Computed values

The (11-20) surface plane of magnesium silicon nitride (R-3m) (d_slab = 4.2 Å) was studied in GGA-PBEsol, where its surface energy equals 2.81 J/m2.

The (11-20) surface plane of ordered Cd0.5Zn0.5S (P3m1) (d_slab = 7.9 Å) was studied in HSE06@PBE, where its electron affinity equals 3.66 eV.

the Ru-Al compound RuAl2 (I4/mmm) was studied in r²SCAN, where its lattice constant a equals 3.122 Å and its lattice constant c equals 8.438 Å.

Within GGA-PBEsol, ScGaAl2SiO8 (Cm) (remark: doubtful: it includes the strain energy of another functional's geometry) is found to have an energy of formation of -2.74 eV/atom.

Al6Ga2PAs7 (Cm) was studied in MACE-MPA-0 (machine-learned potential), where its energy of formation equals -0.47 eV/atom.

Within r²SCAN, a neutral vacancy on the tungsten sublattice (VW) in a sheet of tungsten(IV) telluride (36-atom supercell, Te-rich conditions) (remark: doubtful: it includes the strain energy of another functional's geometry) is found to have a defect formation energy of 3.41 eV.

B20 manganese silicide was studied in GGA-PBEsol, where its net moment equals 0.41 μB/atom. Measurements on it find a saturation moment per atom of 0.2 μB (below Curie temperature).

Within r²SCAN+D3(BJ), the (11-20) surface plane of Ga2GeTe (R3m) (d_slab = 4.2 Å) is found to have an electron affinity of 3.85 eV.

TiInO3 (titanium indium oxide) (R3c) was studied in MACE-MPA-0 (machine-learned potential), where its energy of formation equals -2.32 eV/atom.

The (100) surface of WMoSi4 (C2/m) (15.6 Å film) was studied in GGA-PBE, where its work function equals 4.40 eV.

A substitutional indium impurity at the tungsten site (InW) in ordered W0.5Mo0.5S2 (P-6m2) (1/4 substitution) was studied in PBE+D3(BJ), where its substitution energy equals 5.38 eV.

Within GGA-PBEsol, a freestanding sheet of Cr2O2BrCl is found to have a mean distance to the nearest neighbour of 2.102 Å, a height between the outermost atoms of 5.373 Å, a lattice constant a of 4.994 Å, a lattice constant b of 4.994 Å, a mean distance from Br to its 2 nearest neighbours of 2.452 Å and a mean distance from Cl to its 2 nearest neighbours of 2.304 Å.

The (100) surface plane of titanium monoaluminide (P4/nmm) (d_slab = 9.8 Å) was studied in GGA-PBEsol, where its surface energy equals 1.81 J/m2.

Within r²SCAN, KNaSe (potassium sodium selenide) (F-43m) is found to have a volume of 32.3 Å³/atom. Measurements on KNaSe (Pnma) find a volume of 28.00 Å³/atom (diffraction).

Within LDA, a neutral vacancy on the magnesium sublattice (VMg) in MgCdZnO3 (magnesium cadmium zinc oxide) (Cm) (+1% biaxial (11-20) strain, 24-atom supercell, elemental reference states) (remark: doubtful: it includes the strain energy of another functional's geometry) is found to have a defect formation energy of 7.49 eV.

A neutral S interstitial in Pb2SSe (R-3m) (28-atom cell) was studied in GGA-PBEsol, where its calculated gap between filled and empty levels equals 0.076 eV.